crystal  space group  theory  calculated band-gap energy [eV]  measured
RbNaSi2H6  Cm  DFT (r2SCAN)  2.77  -
hexagonal InNbS2  P-6m2  hybrid DFT (HSE06)  0.00  -
rhombohedral Tl2Hf(BO3)2  R-3m  DD-r²SCANH with spin-orbit coupling  5.51  -
Ag2HgSnS4  P2/m  hybrid DFT (HSE06)  0.00  Ag2HgSnS4 (wurtzite-stannite, Pmn21): band gap 1.32 eV
triclinic Pd2I5Br  P-1  hybrid DFT (HSE06)  0.28  -
monoclinic Eu2ScSbO6  C2/m  DFT (r2SCAN)  0.17  -
tetragonal LaCuSiS4  I-4  hybrid DFT (HSE06)  1.67  -
monoclinic double perovskite strontium yttrium niobate  -  hybrid DFT (HSE06)  4.89  band gap 3.9 eV (powder, diffuse reflectance)